[PBEsol against the same mixture] C2Cr2V (space group Cmcm, #63), compare: mixture: formation energy with respect to competing phases (PBEsol) = 81 meV atom⁻¹
[r2SCAN meta-GGA] AgTiO3 (space group Im-3): net magnetization = 0.00 μB/atom
[r²SCAN+rVV10] Cl6Pb2Sr (space group P-62m, #189): calculated E_gap = 3.53 eV
[PBE0] BiF6Sb (space group P1, #1): atomic volume = 17.0 Å³/atom
[r2SCAN meta-GGA] Be2Mo2Zr (space group P4/mbm, #127): E_f = -0.10 eV/atom
[r2SCAN meta-GGA] KPrTe4 (space group P4/nbm, #125): E_f = -1.15 eV/atom
[r²SCAN+D4] AsF9S3 (space group Cm, #8): density = 2.69 g/cm3, energy relative to the most stable decomposition products = 139 meV atom⁻¹
[r²SCAN+U] NaMnWCl6 (space group P312): E_f = -1.49 eV/atom
[r2SCAN meta-GGA] KH3C2O6 (space group R-3, #148): r2SCAN electronic dielectric constant = 2.27
[GGA-PBEsol] F11Ho3Na2 (space group P1, #1): E_f = -3.81 eV/atom
[r2SCAN meta-GGA] CsNaCdO2 (space group C2/m): density = 5.12 g/cm3, energy relative to the most stable decomposition products = -6 meV atom⁻¹, E_coh = 3.00 eV/atom
[HSE06 hybrid DFT] Cl6MoRbV (space group P3m1, #156): calculated E_gap = 2.73 eV
[r²SCAN+U] F4NiRb (space group P21/c, #14): density = 4.29 g/cm3, energy relative to the most stable decomposition products = 43 meV atom⁻¹
[r²SCAN+U] CoCsKO3 (space group Ama2, #40): energy by which FM order is favored over the best competing order = -263 meV per magnetic atom
[HSE06 hybrid DFT] As2F9K3 (space group R32, #155): calculated lowest direct bandgap = 6.37 eV
[r²SCANh] NaPZn (space group P4/nmm, #129): E_f = -0.55 eV/atom
[r2SCAN meta-GGA] Be3N3Nb (space group P63/mmc, #194): E_f = -1.09 eV/atom
[r²SCANh] Li2O (space group P2/m, #10): calculated lowest direct bandgap = 4.37 eV, density = 2.01 g/cm3 [observed: Li2O (fluorite, Fm-3m): density = 2.01 g/cm³ (X-ray)]
[GGA-PBE] Tl4SnTe3 (space group I4/mcm): density = 8.20 g/cm3, energy relative to the most stable decomposition products = 6 meV atom⁻¹, E_coh = 2.60 eV/atom, density of states at the Fermi energy = 0.003 per eV per atom [observed: density = 8.6 g/cm³ (tetragonal, directly measured)]
[DFT-LDA] ZrPtSi (space group Pnma), compare: mixture: calculated LDA band gap = 0.00 eV
[GGA-PBE] GaKO2 (space group Pna21, #33): atomic volume = 16.0 Å³/atom [observed: GaKO2 (Pbca): volume = 15.07 Å³/atom (diffraction)]
[r2SCAN meta-GGA] FeO6Sr2Ti (space group P4/mmm, #123): net magnetization = 0.39 μB/atom
[r2SCAN meta-GGA] GdV(BO3)2 (space group R-3): density = 5.11 g/cm3, energy relative to the most stable decomposition products = 27 meV atom⁻¹, E_coh = 6.76 eV/atom
[r2SCAN meta-GGA] Mn4Co3Al (space group R3m): atomic volume = 12.2 Å³/atom
[r2SCAN meta-GGA] MgNi2O2(BO3) (space group P2/m) (remark: the magnetic order is undecided): largest atomic magnetic moment = 1.67 μB, saturation magnetisation μ_0M_s = 0.14 T, magnitude of the spin polarization at the Fermi level = 100 %, energy by which FM order is favored over the best competing order = -1.8 meV per magnetic atom
[GGA-PBE] VOF2 (space group Fdd2): net magnetization = 0.25 μB/atom
[GGA-PBE] Ir3La2Mg2Si3 (space group P-4m2, #115): net magnetization = 0.00 μB/atom
[r²SCAN+U] LaCoO3 (space group R-3c): atomic volume = 11.6 Å³/atom [observed: LaCoO3 (Pm-3m): volume = 11.15 Å³/atom (diffraction)]
[r²SCAN+rVV10] C3HfOTa5 (space group R-3m, #166): net magnetization = 0.00 μB/atom
[r2SCAN meta-GGA] Cu2Rb4Sb3Te8 (space group P-3m1, #164): atomic volume = 34.7 Å³/atom
[r2SCAN meta-GGA] MgZn2-type Re2Y: net magnetization = 0.00 μB/atom
[GGA-PBE] Ir4Li3Rh5 (space group Imm2, #44): atomic volume = 13.7 Å³/atom